Simulation summary

PET-MAD-S 1.6 (machine-learned potential) gives GaInN<sub>2</sub> (space group P4/mmm) an elastic constant C44 of 162.8 GPa, a Poisson's ratio (Hill average) of 0.261, a longitudinal speed of sound in a polycrystal of 6.895 km/s, a transverse speed of sound in a polycrystal of 3.920 km/s and an elastic Debye temperature of 581.9 K.
MACE-MPA-0 (machine-learned potential) predicts that Co<sub>2</sub>AlPb<sub>2</sub> (space group P-3m1) (+2% biaxial strain in the (0001) plane) (remark: doubtful: it relaxed to a cell whose proportions differ from the given one's by over 8%) has an energy relative to the unstrained cell of 7.138 meV/atom and a mean in-plane stress, positive in tension of 2.706 GPa.
r2SCAN gives B20 FeSi a volume of 10.7 Å³/atom.
PBE0@PBE gives Pb<sub>4</sub>S<sub>2</sub>SeTe (space group Pm) (+0.75% biaxial strain in the (100) plane) a computed band gap of 1.11 eV.
rev-vdW-DF2 gives an isolated sheet of Ge<sub>4</sub>S<sub>3</sub>Se (on the lattice of Sn4S3Se) a mean distance to the nearest neighbour of 2.436 Å, a height between the outermost atoms of 7.648 Å and a mean distance from the Ge site to its first shell of neighbours of 2.657 Å.
PBE gives InGa (space group R-3m) (remark: doubtful: it includes the strain energy of another functional's geometry) an energy relative to the CsCl type structure of 8.96 meV/atom.
PBE+D3(BJ) predicts that In<sub>4</sub>Se<sub>3</sub>S (space group P3m1) (+1.5% biaxial strain in the (0001) plane) has a lattice constant a of 4.043 Å, a lattice constant c of 16.39 Å, a density of 5.215 g/cm³, a mean distance to the nearest neighbour of 2.637 Å, a shortest distance from Se to its first shell of neighbours of 2.657 Å and a longest distance from Se to its first shell of neighbours of 2.660 Å.
LDA gives Ba<sub>2</sub>TiSbS<sub>6</sub> (space group P-3m1) a formation energy of -1.39 eV/atom.
MACE-MPA-0+D3(BJ) (machine-learned potential) gives ZrCl<sub>4</sub> (space group P2/c) a volume of 28.4 Å³/atom. Experiment gives it a volume of 27.82 Å³/atom (diffraction).
GFN1-xTB (tight binding) predicts that 8H-SiC (space group P6<sub>3</sub>mc) (-1.5% biaxial strain in the (10-10) plane) has a computed band gap of 2.09 eV. Measurements on unstrained SiC (8H, P63mc) find a band gap of 2.86 eV (indirect, exciton gap).
PBE gives SrCaAsBr (space group P4/mmm) a bulk modulus of 36 GPa.
MACE-MPA-0+D3(BJ) (machine-learned potential) gives cubic perovskite LaAlO<sub>3</sub> (+1.5% biaxial strain in the (001) plane) (remark: without LO-TO splitting) a highest zone-center phonon of 681 cm-1.
GW (G0W0 from PBE) predicts that GaAl<sub>2</sub>As<sub>3</sub> (space group P3m1) (on the lattice of GaAl2P3) has a computed band gap of 1.76 eV.
PBEsol gives β-Pt<sub>2</sub>Si (-1.2% biaxial strain in the (0001) plane) a computed band gap of 0.00 eV.
PBE gives Cr<sub>4</sub>Co<sub>2</sub>B (space group Fd-3m) a computed gap between filled and empty bands at the mesh's k-points, which can be wider than the band gap (0 if under 0.1 eV) of 0.00 eV.
MACE-MPA-0 (machine-learned potential) predicts that Al<sub>4</sub>P<sub>3</sub>As (space group I-42m) (remark: without LO-TO splitting) has a highest zone-center phonon of 409 cm-1.
PBE predicts that Ga<sub>3</sub>AlO<sub>6</sub> (space group Cm) has a computed band gap of 2.47 eV. In experiments on Al0.5Ga1.5O3 (alloy, monoclinic beta, C2/m), the band gap is 5.15 eV (film, XPS energy loss onset).
SCAN predicts that WAs (space group I4<sub>1</sub>md) (remark: doubtful: it includes the strain energy of another functional's geometry) has a formation energy of 0.23 eV/atom.
PW91 gives LuTlSSe (space group R3m) (remark: doubtful: it includes the strain energy of another functional's geometry) a formation energy of -1.39 eV/atom.
PET-MAD-S 1.6 (machine-learned potential) gives Hg2Cd3S4Se (space group R3m) a bulk modulus of 56 GPa.
PBEsol gives Pb<sub>3</sub>Zr<sub>2</sub>O<sub>7</sub> (space group I4/mmm) (remark: doubtful: it includes the strain energy of another functional's geometry) a formation energy of -2.27 eV/atom.
PBE predicts that Fe<sub>2</sub>Pt<sub>3</sub>Pd<sub>3</sub> (space group P4mm) (-1.5% biaxial strain in the (001) plane) has a computed band gap of 0.00 eV.
PBE+U predicts that Fe<sub>2</sub>AlF<sub>9</sub> (space group P-3m1) has a magnetic moment of 0.00 μB/atom.
LDA gives CaMn<sub>3</sub>Te<sub>4</sub> (space group P-3m1) (remark: not the ground state) a magnetic moment of 1.55 μB/atom.
r2SCAN predicts that Ag<sub>2</sub>CoCrO<sub>4</sub> (space group C2/m) has a magnetic moment of 0.38 μB/atom.
PBEsol gives ZrTiN2O (space group Cm) (at 5 GPa) a longest distance from N to its first shell of neighbours of 2.288 Å and a change in volume of -2.016 %.
PBEsol+U gives Mn<sub>2</sub>Ta<sub>2</sub>O<sub>7</sub> (space group Fd-3m) (spins alternating (001) planes) a volume of 12.2 Å³/atom.
GFN1-xTB (tight binding) predicts that SnSi<sub>3</sub> (space group P-3m1) (-1.5% biaxial strain in the (10-10) plane) has a lowest optical phonon at the zone centre (negative if imaginary) of 23.56 cm⁻¹.
PBE gives Ba<sub>2</sub>TaSnO<sub>6</sub> (space group P4/mmm) a density of states within about 0.2 eV of the Fermi level of 0.092 states/eV per atom.
r2SCAN gives an isolated sheet of FeCl<sub>3</sub> an ionization potential of 7.96 eV.
GW (G0W0 from PBE) predicts that HfNiGe (space group F-43m) has a computed band gap of 1.18 eV.
PBEsol gives Ga<sub>3</sub>NPAs (space group P3m1) a formation energy of -0.17 eV/atom.